tetragonal Ba7O12 in No. 107 / r2SCAN / calculated density: 5.58 g/cm³ / E_coh: 4.75 eV atom⁻¹
NaBiTi2O6 in R-3 / HSE06 / calculated minimum direct band gap: 4.54 eV [experiment: NaBiTi2O6 (alloy, R3c): band gap = 3.26 eV (diffuse reflectance)]
monoclinic AuLiI4 in No. 14 / r²SCAN+rVV10 / calculated band gap: 0.75 eV
orthorhombic CuNiBO3F in No. 33 / r²SCAN+U / calculated density: 4.99 g/cm³
monoclinic WAlO4 in No. 12 / DD-r²SCANH with spin-orbit coupling / Eg^dir − Eg (DD-r2SCANH): 0.04 eV
tetragonal PdP2O6 in No. 98 / PBE / magnetic moment per atom: 0.00 Bohr magnetons per atom
orthorhombic CaRbAs in No. 62 / r²SCAN+rVV10 / modulus of elasticity in shear: 18 GPa / E: 44 GPa
CsZr2Se4 in P2/m, no spin / PBE / atomic volume: 32.2 Å^3/atom
rhombohedral Cu3LuSe3 in No. 148 / r2SCAN / atomic volume: 19.2 Å^3/atom
tetragonal Ti5NiN3 in No. 123 / r2SCAN / ΔHf: -1.39 eV atom⁻¹
orthorhombic MnMgRbSb2 in No. 67 / r2SCAN / calculated density: 4.28 g/cm³ / energy above the convex hull of competing phases: 44 meV/atom / E_coh: 2.65 eV atom⁻¹ / electronic density of states at the Fermi level N(EF): 0.27 per eV per atom
L12 Pd3Sn in Pm-3m / r2SCAN / modulus of elasticity in shear: 62 GPa / E: 165 GPa